trigonal ZnHg₂Sb₂ [#156]; PBEsol; volume 25.1 Å³/atom
orthorhombic Ni₆CrW [#25]; PBEsol; density of states within about 0.4 eV of the Fermi level 0.938 states/eV per atom; largest spin moment on one atom 1.351 μB
monoclinic V₅MgO₁₂ [#5]; HSE06; lattice constant a 9.999 Å; lattice constant b 9.033 Å; lattice constant c 5.779 Å; density 3.202 g/cm³; mean distance to the nearest neighbour 1.714 Å; β of the conventional cell 110.6 °
cubic CsPbBr3 [Pm-3m]; HSE06; elastic constant C44 4.61 GPa; Poisson's ratio (Hill average) 0.310; longitudinal speed of sound in a polycrystal 2.620 km/s; transverse speed of sound in a polycrystal 1.375 km/s; elastic Debye temperature 131.3 K; vs expt.: C44 = 2.45 GPa (at 420 K, by inelastic neutron scattering, on a single crystal)